Computed values

Compound, Space group, Functional, Remark, Result, observed
YRh2Ga3, "P6/mmm, No. 191", r²SCAN, -, "electrons per atom (filled shells, Y 4d) 1.9; band centre from the Fermi level (filled shells, Y 4d) -2.25 eV; electrons per atom (filled shells, Rh 4d) 8.4; band centre from the Fermi level (filled shells, Rh 4d) -2.59 eV; electrons per atom (filled shells, Ga 4s) 1.0; band centre from the Fermi level (filled shells, Ga 4s) -7.24 eV", -
Hf2Cr4Ge5, Ibam, r²SCAN, -, "electrons per atom (filled shells, Hf 5d) 3.2; band centre from the Fermi level (filled shells, Hf 5d) -2.84 eV; electrons per atom (filled shells, Cr 3d) 5.1; band centre from the Fermi level (filled shells, Cr 3d) -2.25 eV; electrons per atom (filled shells, Ge 4s) 1.3; band centre from the Fermi level (filled shells, Ge 4s) -9.43 eV", -
FrCu(SO4)2, "P-1, No. 2", r²SCAN, -, "electrons per atom (filled shells, Cu 3d) 9.1; band centre from the valence band top (filled shells, Cu 3d) -2.33 eV; electrons per atom (filled shells, S 3p) 1.2; band centre from the valence band top (filled shells, S 3p) -5.91 eV; electrons per atom (filled shells, O 2p) 4.8; band centre from the valence band top (filled shells, O 2p) -2.82 eV", -
Sc6Ge2SiS3, "C2/m, No. 12", r²SCAN, -, volume 19.4 Å³/atom, -
La3BiN, "Pm-3m, No. 221", r²SCAN+rVV10, "metallic, and in good metals electrons carry most of the heat", bulk over shear modulus 1.84; longitudinal sound speed 4.07 km/s; transverse sound speed 2.29 km/s; mean sound speed 2.55 km/s; Debye temperature 254 K; minimum lattice thermal conductivity 0.54 W/(m K), -
Ba2Pd6SbP, "R-3m, No. 166", r²SCAN, -, mean Bader charge (Ba) 1.35 e; mean Bader charge (Pd) -0.42 e; mean Bader charge (Sb) -0.01 e; mean Bader charge (P) -0.13 e, -
Sr2Pd2In3, "C2/m, No. 12", r²SCAN, -, mean Bader charge (Sr) 1.33 e; mean Bader charge (Pd) -1.07 e; mean Bader charge (In) -0.18 e, -
CaMgTe2, "Pmmn, No. 59", r²SCAN+rVV10, -, volume 29.0 Å³/atom, -
bismuth copper oxysulfide, "P4/nmm, No. 129", r²SCAN shifted to the HSE06 gap, -, refractive index at long wavelengths 3.08; electronic permittivity 9.47; refractive index at 589 nm 3.51; birefringence at long wavelengths 0.140; birefringence at 589 nm 0.038; onset of direct absorption at 1 per μm 1.60 eV, -
LaY3, "R-3m, No. 166", r²SCAN, -, mean Bader charge (La) 0.01 e; mean Bader charge (Y) 0.02 e, -
calcium gluconate, "C2, No. 5", HSE06, -, theoretical band gap 6.61 eV, -
La3PdAg2, Cmmm, r²SCAN, -, elastic constant (C44) 13.8 GPa; elastic constant (C55) 18.0 GPa; elastic constant (C66) 11.6 GPa, -
rock-salt PbSe, Fm-3m, r²SCAN+rVV10, -, gap slope with pressure -63.0 meV/GPa; theoretical gap slope with log volume 3.41 eV; theoretical least direct gap slope with log volume 3.41 eV; hydrostatic bulk modulus 54.2 GPa, "pressure slope of the gap -91 meV/GPa (295 K, direct gap, optical absorption edge), bulk modulus 54 GPa (cubic, from single-crystal elastic constants)"
Mg3Ir2Cu, "Cmmm, No. 65", r²SCAN, -, mean Bader basin volume (Mg) 5.0 Å³; mean Bader basin volume (Ir) 27.4 Å³; mean Bader basin volume (Cu) 18.8 Å³, -
Y2Fe7, "R-3m, No. 166", r²SCAN, -, log moment slope with log volume 0.73; hydrostatic bulk modulus 109 GPa, -
Sr2Rh4ZnGe3, "P-4m2, No. 115", r²SCAN, -, interband ε2 (3 eV) 8.9; interband ε2 (5 eV) 4.7, -
Sr3Au2Ge2, "C2/m, No. 12", r²SCAN, -, absorption of a small sphere in water (400 to 700 nm) 19 μm²/μm³; absorption of a small sphere in water (700 to 1350 nm) 9.5 μm²/μm³, -
trichlorobiphenyl, "Cc, No. 9", r²SCAN+rVV10, -, volume 11.6 Å³/atom, "volume 12.11 Å³/atom (173 K, diffraction)"
AgScZrS4, Imma, r²SCAN shifted to the HSE06 gap, -, refractive index at long wavelengths 2.79; electronic permittivity 7.76; refractive index at 589 nm 3.13; birefringence at long wavelengths 0.028; birefringence at 589 nm 0.061; onset of direct absorption at 1 per μm 1.54 eV, -
Fe3CoAs8, "P2/m, No. 10", r²SCAN, -, states at the Fermi level 0.12 per eV per atom, -
AcMgAgP2, "P3m1, No. 156", r²SCAN, -, volume 23.5 Å³/atom, -
LaNiCuAl2, "P4/nmm, No. 129", r²SCAN, -, unscreened plasma energy of free electrons 4.34 eV; least unscreened plasma energy over polarisations 3.10 eV; lowest plasmon 13.40 eV; plasmonic quality −ε1/ε2 at 633 nm 0.44; sunlight absorbed by an opaque piece 36 %; daylight through a 10 nm film 34 %, -
NaSr2NpTe4, "P2/m, No. 10", r²SCAN+rVV10 shifted to the HSE06 gap, -, refractive index at 589 nm (at 42° from c) 2.72; refractive index at 589 nm (at 23° from a) 2.84; refractive index at 589 nm (along b) 2.89, -
Sc3SiSe2, "Immm, No. 71", r²SCAN, -, resistivity times mean free path along worst axis 23.8 ×10⁻¹⁶ Ω m², -
C12H13Cl3N4O, P-1, r²SCAN+rVV10 shifted to the HSE06 gap, -, refractive index at long wavelengths 1.84; electronic permittivity 3.40; refractive index at 589 nm 1.97; birefringence at long wavelengths 0.538; birefringence at 589 nm 0.768; onset of direct absorption at 1 per μm 2.81 eV, -
TaVCo2Sn2, "Pm, No. 6", r²SCAN, -, hole mass (at 4° from a) 1.4 m_e; hole mass (along b) 1.6 m_e; hole mass (at 4° from the normal to the ab plane) 1.7 m_e, -
Rh2PdPt6, "C2/m, No. 12", r²SCAN, -, theoretical band gap 0.00 eV, -
MnPt5Bi, "P4/mmm, No. 123", r²SCAN, -, states at the Fermi level 0.45 per eV per atom, -
LaZnPO, R-3m, r²SCAN shifted to the HSE06 gap, -, theoretical onset above band gap 0.50 eV; onset of direct absorption at 10 per μm 2.89 eV; direct absorption at 589 nm 0.025 per μm; efficiency of an ideal solar cell 0.5 μm thick by direct absorption 11.4 %, -
La2W3Si4, P21/c, r²SCAN, -, elastic constant (C44) 75.9 GPa; elastic constant (C55) 87.1 GPa; elastic constant (C66) 89.0 GPa; elastic constant (C15) -12.8 GPa; elastic constant (C25) -17.1 GPa; elastic constant (C35) 24.3 GPa, -
Nb2VIr, "P42/mmc, No. 131", r²SCAN, -, volume 16.0 Å³/atom, -
Cs2CuMnSe4, "Fddd, No. 70", r²SCAN+rVV10, -, "electrons per atom (filled shells, Se 4p) 4.8; band centre from the Fermi level (filled shells, Se 4p) -2.62 eV", -